| Crystal | Symmetry | System | Theory | Remark | Highest phonon wavenumber at q = 0 (without LO–TO splitting) [cm⁻¹] | expt. |
|---|---|---|---|---|---|---|
| ordered Si0.5Ge0.25Sn0.25 | P3m1 | at 4 GPa | GFN1-xTB (tight binding) | without LO-TO splitting | 469 | - |
| RuCoPdNi | Pmmm | - | PET-OMat-S (machine-learned potential) | without LO-TO splitting | 235 | - |
| GaN | - | sheet | PET-OMAD-S (machine-learned potential) | without LO-TO splitting | 726 | - |
| ZnSO4 | F-43m | at 3 GPa | PBEsol | without LO-TO splitting | 1174 | - |
| W2MoSi6 | C222 | at 10 GPa | PBEsol | without LO-TO splitting | 447 | - |
| ZnGeN2 | P-6m2 | - | LDA | doubtful: it relaxed to a cell whose proportions differ from the given one's by over 8%; without LO-TO splitting | 635 | ZnGeN2 (Pna21): highest zone-centre phonon 785.9 cm⁻¹ (single crystal, polarized micro-Raman) |
| CoGe | P213 | cell parameters taken from CoSi | PBE | without LO-TO splitting | 355 | - |
| NbWO5 | I4mm | - | PET-OMat-S (machine-learned potential) | without LO-TO splitting | 920 | - |
| Cs2LiInBr6 | Fm-3m | - | SevenNet-0 (machine-learned potential) | without LO-TO splitting | 170 | - |
| ThCN | C2/m | (100) biaxial strain, ε = +2% | PBEsol | without LO-TO splitting | 1837 | - |
| CuPt-ordered InP0.5As0.5 | - | -1% axial strain in the [0001] direction | GFN1-xTB (tight binding) | without LO-TO splitting | 328 | - |
| MgSnC2N4 | C2/m | - | PET-OMAD-S (machine-learned potential) | without LO-TO splitting | 2007 | - |
| TlInP2 | R3m | (11-20) biaxial strain, ε = -1% | PBE | without LO-TO splitting | 306 | - |
| ordered Cd0.5Zn0.5S | P3m1 | (11-20) biaxial strain, ε = -2% | PET-OMAD-S (machine-learned potential) | without LO-TO splitting | 333 | - |
| Ge3S2Te | I4/mmm | - | MACE-MPA-0 (machine-learned potential) | without LO-TO splitting | 173 | - |
| NiAl2 | P-3m1 | -2.4% uniaxial strain along [0001], other dimensions held | EAM (force field) | without LO-TO splitting | 356 | - |
| WNbO4 | Cmmm | +4.5% biaxial strain in the (001) plane | PET-MAD-S 1.6 (machine-learned potential) | without LO-TO splitting | 600 | - |
| ordered Sn0.5Ge0.5O2 | Cmmm | - | PBEsol | without LO-TO splitting | 731 | - |
| IrCoNiAl | F-43m | - | PET-OMat-S (machine-learned potential) | without LO-TO splitting | 324 | - |
| PbMgSe2 | P3m1 | cell parameters taken from PbCdSe2 | PBE | without LO-TO splitting | 232 | - |
| Ni2InGe | Fm-3m | - | PBEsol | without LO-TO splitting | 190 | - |
| ordered Zr0.5Ti0.5Ge | Amm2 | - | PET-MAD-S 1.6 (machine-learned potential) | without LO-TO splitting | 266 | - |
| rocksalt TiN | - | (001) biaxial strain, ε = +3.6% | PBE | without LO-TO splitting | 536 | - |
| Cs3BrI2 | P4/mmm | +1% biaxial strain in the (001) plane | LDA | without LO-TO splitting | 96 | - |
| ZnHfSi2O7 | C2 | - | PBEsol | without LO-TO splitting | 1119 | - |
| Hf3Nb3C5 | Cm | - | MACE-MPA-0 (machine-learned potential) | without LO-TO splitting | 645 | - |
| Be2BiI | P3m1 | - | LDA | without LO-TO splitting | 502 | - |
| IrOS | Cmmm | - | MACE-MPA-0 (machine-learned potential) | without LO-TO splitting | 556 | - |
| ordered Sn0.125Si0.875 | P-43m | +1% axial strain in the [110] direction | PET-OMat-S (machine-learned potential) | without LO-TO splitting | 474 | - |
| MgGeO2 | P4/nmm | - | rev-vdW-DF2 | without LO-TO splitting | 728 | - |
| CuPt-ordered Al0.5Ga0.5As | - | - | PET-OMat-S (machine-learned potential) | without LO-TO splitting | 348 | - |
| NiCuAl3 | P-3m1 | - | SevenNet-l3i5 (machine-learned potential) | without LO-TO splitting | 378 | - |